Computed values

| Compound | Symmetry | System | Theory | Remark | Result | measured |
|---|---|---|---|---|---|---|
| BiGa2Sb | P-4m2, tetragonal | 2 + 2 superlattice | r2SCAN | - | atomic volume 30 Å3/atom | - |
| WC2 | R-3m, rhombohedral | - | r2SCAN+SOC | - | DOS within ~0.4 eV of E_F 0.281 states/eV per atom | - |
| Ni2Co2ZrMg | Imm2, orthorhombic | 1 + 1 superlattice | HSE06 | - | computed band gap 0.0 eV | - |
| Al2PtNiZr8 | P422, tetragonal | - | r2SCAN | - | E_form -0.5 eV per atom | - |
| Au3Pd3Mo2 | Pmmm, orthorhombic | 1 + 1 superlattice | r2SCAN | - | DOS within ~0.4 eV of E_F 1.090 states/eV per atom | - |
| Pt3Ta | P-6m2, hexagonal | - | PBEsol | - | atomic volume 16 Å3/atom | Pt3Ta (Pmmn): volume = 15.39 Å³/atom (diffraction) |
| In2Cd2AgNaS6 | Pc, monoclinic | 2 + 2 superlattice | HSE06 | - | E_form -0.7 eV per atom | - |
| Sr2FeRuO6 | Fm-3m | - | HSE06 | - | magnetization M 0.8 μB per atom | - |
| TaTi | Pmmn, orthorhombic | - | r2SCAN | - | E_form 0.1 eV per atom | - |
| Ga6N3P2As | Pm | - | HSE06 | doubtful | computed band gap 0.4 eV | - |
| PtIrW2 | P2/m, monoclinic | 4 + 4 superlattice | r2SCAN | - | mean interatomic distance between platinum and its 12 nearest neighbouring atoms 2.785 Å; mean interatomic distance between iridium and its 12 nearest neighbouring atoms 2.770 Å | - |
| SnMg2SrGe | I4mm, tetragonal | 1 + 1 superlattice | PET-OMat-S (machine-learned potential) | - | Voigt–Reuss–Hill shear modulus 21.99 GPa; VRH Young's modulus 55.78 GPa; ω_max(Γ) of the simulation cell 242.8 1/cm; ν (Hill average) 0.269; longitudinal acoustic velocity (polycrystalline average) 4.094 km s⁻¹; transverse elastic wave velocity in the polycrystal 2.303 km s⁻¹ | - |
| Sn2Ir2SeS | P-1, triclinic | 4 + 4 superlattice | PET-OMat-S (machine-learned potential) | - | bulk modulus K 118 GPa | - |
| Ir4NiCoSi4 | P-3m1, trigonal | 1 + 1 superlattice | MACE-MPA-0 (machine-learned potential) | - | C44 74.69 GPa; ν (Hill average) 0.327; longitudinal acoustic velocity (polycrystalline average) 5.078 km s⁻¹; transverse elastic wave velocity in the polycrystal 2.574 km s⁻¹; elastic Debye temperature θ_D 359.5 K | - |
| TaS2 | - | 2D slab, two layers, turned 180°, S over S | r2SCAN+D3(BJ) | - | electron work function 6.1 eV | - |
| CaBaO4 | Cmmm, orthorhombic | 1 + 1 superlattice | OFR2 | - | hole effective mass (harmonic mean over directions) 2.391 m₀ | - |
| Zn2SnPbPBi2Sb | P1, triclinic | 1 + 1 superlattice | PBEsol+D3 | - | DOS within ~0.4 eV of E_F 0.172 states/eV per atom | - |
| ZrTiSeTe3 | Pm | - | r2SCAN+D3(BJ) | - | unit-cell edge length a 6.570 Å; b-axis lattice constant 3.819 Å; lattice parameter c 6.630 Å; density 5.997 g/cc; mean NN distance 2.698 Å; angle between the a and c axes of the conventional cell 90.01 degrees | - |
| BaSrSb4 | P-1 | 2 + 2 superlattice | r2SCAN | - | E_form -0.8 eV per atom | - |
| Pt3Ni3Ti4 | Amm2, orthorhombic | 1 + 1 superlattice | r2SCAN | - | density 11.08 g/cc; mean NN distance 2.534 Å; unit-cell edge length a 4.426 Å; b-axis lattice constant 13.88 Å; lattice parameter c 4.649 Å; mean interatomic distance between platinum and its 12 nearest neighbouring atoms 2.727 Å | - |
| RhNaSe2 | R-3m, rhombohedral | - | LAK | - | hole effective mass (harmonic mean over directions) 1.742 m₀ | - |
| CoPdMnNi | R-3m | 2 + 2 superlattice | PBEsol | - | atomic volume 12 Å3/atom | - |
| HgCdTe2 | P4/mmm, tetragonal | 3 + 3 superlattice | r2SCAN | - | density 8.296 g/cc; mean NN distance 3.003 Å; unit-cell edge length a 4.268 Å; lattice parameter c 18.73 Å; mean interatomic distance between cadmium and its 6 nearest neighbouring atoms 3.021 Å; mean interatomic distance between mercury and its 6 nearest neighbouring atoms 3.087 Å | - |
| V4Hf2AsP | C2/m, monoclinic | 2 + 2 superlattice | r2SCAN | - | DOS within ~0.4 eV of E_F 0.537 states/eV per atom | - |
| Ta2CSeTe | - | 2D slab | r2SCAN+D3(BJ) | - | E_form -0.7 eV per atom | - |
| Cu3MgBa2Sb2P2 | Pmm2, orthorhombic | 1 + 1 superlattice | PBEsol | - | density 6.196 g/cc; mean NN distance 2.706 Å; unit-cell edge length a 4.413 Å; b-axis lattice constant 4.553 Å; lattice parameter c 10.61 Å; mean interatomic distance between antimony and its 4 nearest neighbouring atoms 2.657 Å | - |
| SrInSnH | P3m1 | - | PBEsol+D3(BJ) | doubtful: it includes the strain energy of another functional's geometry | E_form -0.4 eV per atom | - |
| BiK2SbS2Te2 | P21/m, monoclinic | 2 + 2 superlattice | MACE-MPA-0 (machine-learned potential) | - | Voigt–Reuss–Hill shear modulus 13.87 GPa; VRH Young's modulus 34.62 GPa; ν (Hill average) 0.248; longitudinal acoustic velocity (polycrystalline average) 2.969 km s⁻¹; transverse elastic wave velocity in the polycrystal 1.719 km s⁻¹; elastic Debye temperature θ_D 178.6 K | - |
| RuTa5 | Cmmm, orthorhombic | - | HISS | - | atomic volume 17 Å3/atom | - |
| GaAlCo2Cr2 | Amm2, orthorhombic | 1 + 1 superlattice | MACE-MPA-0 (machine-learned potential) | - | E_form -0.1 eV per atom | - |
| ZnPbSeTe | - | 2D slab, two layers, turned 180°, Se over Te | HSE06+D3 | - | unit-cell edge length a 4.261 Å; mean NN distance 2.682 Å; vertical height h between the lowest and highest atoms 13.95 Å; distance between the centres of the two layers 8.962 Å | - |
| HfCo2SiGe | I4mm, tetragonal | 3 + 3 superlattice | PBEsol | - | E_form -0.7 eV per atom | - |